LiGa₂SbO₆ (space group R3); GGA-PBE; volume: 11 Å³ per atom
K2CuAlH6 (space group Fm-3m); r²SCAN; formation energy: -0.1 eV per atom
HfNCl (space group Pmmn); HSE; calculated band gap: 3.3 eV [expt.: HfNCl (β, R-3m): band gap = 3.5 eV (indirect, approximate)]
NiPtAl₂ (space group Fm-3m); GGA-PBEsol; phonon-limited resistivity at 300 K along the best direction: 10.34 μΩ cm; ratio of the highest to the lowest resistivity by direction: 1.00; phonon-limited resistivity at 77 K by Ziman's formula: 2.09 μΩ cm; rise of the phonon-limited resistivity with temperature at 300 K: 0.35 % per K; Drude lifetime of the electrons at 300 K: 8.9 fs; plasma energy in PBEsol: 7.29 eV
Li₂CuCoO₄ (space group Imma); r2SCAN+U; volume: 8 Å³ per atom
RbICl2 (space group Pa-3); r²SCAN; electronic permittivity by r2SCAN: 3.12
NaBeAs (space group P6₃/mmc); r2SCAN+rVV10, averaged at 300 K; mean hole mass: 0.507 mₑ
Mo₃O₉·H₂O (space group Cm); r²SCAN; volume: 12 Å³ per atom
zinc metavanadate (space group R3); r2SCAN+rVV10; volume: 11 Å³ per atom [expt.: ZnV2O6 (C2): volume = 11.07 Å³/atom (diffraction)]
HfTiRu₂ (space group P4/mmm); r²SCAN; density: 11.37 g/cm³; energy above competing phases: 30 meV/atom; cohesive energy: 6.73 eV/atom; states at Fermi level: 0.20 per eV per atom
Ta₃Co (space group Pm-3n); r2SCAN+rVV10; largest atomic moment: 0.79 μB; magnetisation: 0.07 T; size of the spin polarisation at Fermi level: 7 %; lead of parallel spins over the best other order: 2 meV per magnetic atom
YCuW₂O₈ (space group P-1); r2SCAN+rVV10; volume: 13 Å³ per atom [expt.: YCuW2O8 (P1): volume = 12.59 Å³/atom (diffraction)]
NaPb2SbS4 (space group Fmm2); r²SCAN; formation energy: -0.7 eV per atom
tritin octafluoride (space group P2₁/c); r2SCAN+rVV10 with independent particles and HSE06's gap, where absorption reaches 1 per μm (remark: by direct transitions alone, 0.20 eV above the indirect gap); photon energy at which absorption reaches 1 per μm: 4.70 eV
SeI2Br (space group Imm2), wavelength: 633, thickness: 10; r²SCAN; least plasma energy over polarisations: 0.23 eV; ratio of the second-greatest to the greatest of the three principal plasma energies: 0.06; width of the clear window above the lowest plasmon: 0.00 eV; reflectance at 633 nm: 34 %; plasmonic quality −ε1/ε2 at 633 nm: 0.00; lightness L*: 63
Al2WO6 (space group P-31m); DD-RSH-CAM with spin-orbit coupling; calculated excess of the least direct gap over the band gap by DD-RSH-CAM: 0.51 eV
sodium fluoborate (space group P6₂22); a learned potential, quasi-harmonic to first order, on a structure that the potential relaxed and DFT didn't; mean linear thermal expansion at 300 K by a learned potential: 36.4 10⁻⁶/K; mean Grüneisen parameter at 300 K by a learned potential: 1.28; thermal pressure coefficient at 300 K by a learned potential: 2.76 MPa/K; thermal expansion along a at 300 K by a learned potential: 17.2 10⁻⁶/K; thermal expansion along b at 300 K by a learned potential: 17.2 10⁻⁶/K; thermal expansion along c at 300 K by a learned potential: 74.8 10⁻⁶/K [expt.: NaBF4 (Cmcm): linear thermal expansion coefficient = 84.3 10⁻⁶/K (293 to 513 K, synchrotron powder XRD), linear thermal expansion coefficient = 24.9 10⁻⁶/K (along c, 293 to 513 K, synchrotron powder XRD)]
Ca₃Hg₄Po (space group R3m); r²SCAN; density: 8.28 g/cm³; energy above competing phases: 42 meV/atom; cohesive energy: 2.05 eV/atom; states at Fermi level: 0.32 per eV per atom
LuIrB₂ (space group Pnma); r²SCAN; formation energy: -0.8 eV per atom
NaAlS₂ (space group I4/mcm); GGA-PBEsol; electronic permittivity: 4.86; lowest optical vibration at Γ: 83 cm⁻¹; highest vibration at Γ, with the longitudinal shift: 488 cm⁻¹; frequency of Na in step with its own copies: 129 cm⁻¹
Nb₄TcTe₄ (space group I4/m); r²SCAN; volume: 23 Å³ per atom
YAP (yttrium monoaluminate); r²SCAN; volume: 10 Å³ per atom [expt.: YAlO3 (P63/mmc): volume = 12.34 Å³/atom (diffraction)]
KNbS₂ (space group P6₃/mmc), carriers: electrons; PBEsol, with HSE06's band energies; acoustic phonons' share of the electrons' resistance, to the nearest 5%: 5 %; electrons' density-of-states mass on HSE06's bands: 2.00 mₑ
InTeI (space group P2₁/c); HSE06+D3; calculated least direct gap: 2.37 eV; density: 5.60 g/cm³; energy above competing phases: -24 meV/atom [expt.: density = 5.07 g/cm³ (monoclinic, experimental density, not X-ray)]
BaCuTeF (space group P4/nmm); r2SCAN+rVV10; calculated least direct gap: 1.17 eV [expt.: band gap = 2.3 eV (298 K, bulk sample)]
Na2(NO3)I (space group R32); r²SCAN; volume: 19 Å³ per atom
Sr₂Pt₃O₈ (space group C2/m); r²SCAN; net magnetic moment: 0.0 μB per atom
NaBr₂Cl (space group P4/mmm); HSE; calculated band gap: 2.3 eV
Sr₃Hf₂(CN₂)₇ (space group C222₁); r²SCAN; density: 3.54 g/cm³; energy above competing phases: 4 meV/atom; cohesive energy: 6.12 eV/atom
strontium gallium tantalate (space group I4/m); HSE; net magnetic moment: 0.0 μB per atom
Na₂BeTiO₄ (space group Pc); r²SCAN; volume: 12 Å³ per atom
La₃NiPd₄ (space group P-6); anisotropic Eliashberg theory in PBEsol; superconducting temperature by anisotropic Eliashberg theory: 0.0 K